DFT results

Crystal, Symmetry, System, Theory, Atomic volume [A^3/atom], experiment
Bi2Se3 (dibismuth triselenide), #62, at 3 GPa, GFN1-xTB (tight binding), 24.2, Bi2Se3 (Pnma) at ambient pressure: volume 28.11 Å³/atom (diffraction)
Li2AuAgSn2 intermetallic, #187, +1% biaxial strain in the (0001) plane, RPBE+D3, 20.2, -
TaVO5 (tantalum vanadium oxide), #6, -, PET-MAD-S 1.6 (machine-learned potential), 12.5, TaVO5 (Pnma): volume 16.19 Å³/atom (diffraction)
trigonal elemental selenium, #154, at 0.5 GPa, r²SCAN+D3(BJ), 26.0, Se (P3121) at ambient pressure: volume 26.10 Å³/atom (diffraction)
SrGeO3 (strontium metagermanate), #155, at 5 GPa, DFT (PBE), 12.7, "SrGeO3 (C2/c) at ambient pressure: volume 15.91 Å³/atom (293 K, diffraction)"
TiMoSi4, Amm2, +1% biaxial strain in the (001) plane, PET-MAD-S 1.6 (machine-learned potential), 14.0, -
PbSnSSe, #160, +1% biaxial strain in the (0001) plane, DFT (PBEsol), 26.1, -
TaP, P-6m2, -, PET-OMat-S (machine-learned potential), 15.9, -
BaP2 (barium phosphide), #191, -, PET-MAD-S 1.6 (machine-learned potential), 24.6, -
LiAlPI, #160, -, PET-OMAD-S (machine-learned potential), 25.3, -
MgCo6Ge6, P6/mmm, +1% biaxial strain in the (10-10) plane, SevenNet-l3i5 (machine-learned potential), 13.4, unstrained MgCo6Ge6 (P6/mmm): volume 13.27 Å³/atom (diffraction)
In2GaAlO4 (indium gallium aluminum oxide), #164, -, DFT-LDA, 11.9, -